Compound & Space group & Functional & Remark & Theoretical electronic band gap [eV] & experiment \\
\hline
rhombohedral Pb$_8$Cd(BO$_3$)$_6$ & R$\bar{3}$ & HSE06 & - & 4.0 & - \\
C14H16N2 & P21/c & HSE06 & - & 4.0 & - \\
Cs2UO2Cl4 & C2/m & HSE06 & - & 4.2 & - \\
orthorhombic RaVSeS$_2$ & Amm2 & HSE06 & - & 0.0 & - \\
cubic silver cobalt sulfide (AgCo$_2$S$_4$) & Fd$\bar{3}$m & HSE06 & - & 0.0 & - \\
monoclinic Ba$_{12}$InGa$_5$ intermetallic & C2/m & r²SCAN & - & 0.0 & - \\
monoclinic rubidium potassium neptunium selenide (Rb$_3$KNp$_2$Se$_6$) & C2/m & HSE06 & - & 1.8 & - \\
monoclinic C$_{12}$H$_9$N$_2$O$_5$PV & P2$_1$/m & HSE06 & - & 3.0 & - \\
triclinic C$_{26}$H$_{46}$Si$_2$ & P$\bar{1}$ & HSE06 & - & 6.2 & - \\
monoclinic strontium cobalt tantalum oxide (Sr$_3$Co$_2$TaO$_9$) & C2 & r²SCAN+U & - & 0.5 & - \\
monoclinic BaMn$_2$O(PO$_4$)$_2$ & C2 & GW (G₀W₀@r²SCAN) & - & 3.7 & - \\
monoclinic Y$_3$Sc$_4$ intermetallic & C2/m & r²SCAN & - & 0.0 & - \\
orthorhombic Dy$_2$OS$_2$ & Pnma & HSE06 & 4f levels left out & 3.1 & - \\
monoclinic Sn(SO$_3$)$_2$ & P2$_1$/c & HSE06 & - & 4.4 & - \\
orthorhombic WMo$_2$Fe intermetallic & Cmmm & r²SCAN & - & 0.0 & - \\
A15 Nb$_3$Ir & - & r²SCAN & - & 0.0 & band gap 0 eV (a metal, no gap) \\
FeTe2O5 & Pna21 & HSE06 & - & 2.3 & - \\
orthorhombic Mg$_5$TiO$_4$(BO$_3$)$_2$ & Pmc2$_1$ & r²SCAN & - & 0.9 & - \\
trigonal AcZnIO$_6$ & P312 & HSE06 & - & 4.1 & - \\
rhombohedral manganese chromium telluride (MnCrTe$_3$) & R$\bar{3}$ & HSE06 & - & 0.0 & - \\
monoclinic Be$_2$Sn$_2$As$_3$P & C2 & GW (G₀W₀@r²SCAN) & - & 1.5 & - \\
cubic titanium gold carbide (Ti$_3$AuC) & Pm$\bar{3}$m & r²SCAN & - & 0.0 & - \\
orthorhombic BaPd$_5$Bi$_3$ intermetallic & Cmcm & r²SCAN & - & 0.0 & - \\
NaMnF3 & Pnma & HSE06 & - & 5.0 & - \\